First-principles data

When ScHfCu2 [I4/mmm] is calculated with vdW-DF3-opt2, the cell volume per atom is 16 Å^3/atom.

When GaPSSe₃ [P1] is calculated with DFT-PBEsol, the directionally averaged hole effective mass (harmonic mean) is 0.594 mₑ, the Voigt–Reuss–Hill shear modulus is 14.70 GPa, the Young's modulus (Voigt–Reuss–Hill average) is 36.02 GPa, the ν (Hill average) is 0.225 and the speed of sound (longitudinal, polycrystalline) is 3.156 km s⁻¹.

When ordered Ba₀.₅Ca₀.₅As [P-6m2] is calculated with DFT (r2SCAN), the cell volume per atom is 32 Å^3/atom.

When VPt₂Ag [P4/mmm] is calculated with DFT-PBEsol, the elastic stiffness constant C13 is 159.4 GPa, the elastic stiffness constant C33 is 290.2 GPa, the elastic stiffness constant C44 is 89.79 GPa, the ν (Hill average) is 0.322, the speed of sound (longitudinal, polycrystalline) is 4.609 km s⁻¹ and the shear sound speed (polycrystalline) is 2.362 km s⁻¹.

When MoNb2Al9 [Fmmm] is calculated with DFT-PBEsol, the electrical resistivity at 300 K is 92 μΩ cm.

We ran PET-OMat-S (machine-learned potential) on Sc4Hf2AlInC2 [I4/mmm] and found that its Voigt–Reuss–Hill shear modulus is 92.11 GPa, its Young's modulus (Voigt–Reuss–Hill average) is 217.2 GPa, its max. Γ phonon freq. (computed cell) is 582.9 cm⁻¹, its mixing enthalpy with respect to P4/mmm Sc₂HfInC and P4/mmm Sc₂HfAlC is 1.802 meV per atom, its ν (Hill average) is 0.179 and its speed of sound (longitudinal, polycrystalline) is 6.082 km s⁻¹.

When rock salt TiC is calculated with MEAM (force field), the cell volume per atom is 11 Å^3/atom. When it is measured, the volume is 10.13 Å³/atom (diffraction).

We ran DFT (r2SCAN) on K₂HfTeO₆ [Fm-3m] (uniaxial [001] strain of -1.2%) and found that its mass density is 6.265 g/cm^3, its average nearest-neighbor distance is 2.112 angstrom, its shortest bond length from O to its first coordination sphere is 1.908 angstrom, its longest O–neighbour distance in the first coordination sphere is 2.083 angstrom and its mean transverse strain ε_trans is 0.185 %.